First-principles data

PET-MAD-S 1.6 (machine-learned potential) gives LaLuO<sub>3</sub> [R-3] an atomic volume of 15.4 A^3/atom.

Measurements on AuTi3 (Pm-3n) find a volume of 16.54 Å³/atom (diffraction). DFT (r2SCAN) predicts that A15 AuTi<sub>3</sub> has an atomic volume of 16.4 A^3/atom.

PET-OMAD-S (machine-learned potential) predicts that Cu<sub>3</sub>LaB [Pm-3m] has an atomic volume of 15.0 A^3/atom.

When HfO4Si (I41/amd) at ambient pressure is measured, the volume is 10.73 Å³/atom (diffraction). DFT (r2SCAN) predicts that HfO<sub>4</sub>Si [I4<sub>1</sub>/amd] (pressure: 20 GPa) has an atomic volume of 10.0 A^3/atom.

DFT (r2SCAN) predicts that CSiSnTi [R3m] has an atomic volume of 18.1 A^3/atom.

HSE12s gives Ru<sub>5</sub>Ta [Cmmm] an atomic volume of 13.9 A^3/atom.

hybrid DFT (HSE06) predicts that GeSn [Cm] has an atomic volume of 27.4 A^3/atom.

DFT-PBEsol predicts that SZr<sub>2</sub> [P6<sub>3</sub>/mmc] has an atomic volume of 19.7 A^3/atom.

PET-OMat-S (machine-learned potential) gives stannite Ag<sub>2</sub>CdSe<sub>4</sub>Sn (biaxially strained by +1.5% in the (110) plane) an atomic volume of 29.4 A^3/atom.

r2SCAN-L gives AuIrS2 [R-3m] (-1% uniaxial strain along [0001]) an atomic volume of 19.6 A^3/atom.

DFT (r2SCAN) gives CaCd<sub>2</sub>Te<sub>4</sub>Zn [R3m] an atomic volume of 35.6 A^3/atom.

PET-OMat-S (machine-learned potential) predicts that Pb2Zn3S2Se3 [R3m] has an atomic volume of 27.7 A^3/atom.

vdW-DF2 gives S<sub>4</sub>TeZn<sub>5</sub> [R3m] an atomic volume of 23.6 A^3/atom.

r2SCAN+rVV10 predicts that Hf<sub>2</sub>S<sub>3</sub>Se<sub>3</sub>Sn [P3m1] has an atomic volume of 24.0 A^3/atom.

DFT (r2SCAN) predicts that Ca<sub>3</sub>Se<sub>4</sub>Sn [P4/mmm] (biaxially strained by -1.6% in the (001) plane) has an atomic volume of 25.9 A^3/atom.

MACE-MPA-0 (machine-learned potential) predicts that VIr5 [P4/mmm] has an atomic volume of 14.3 A^3/atom.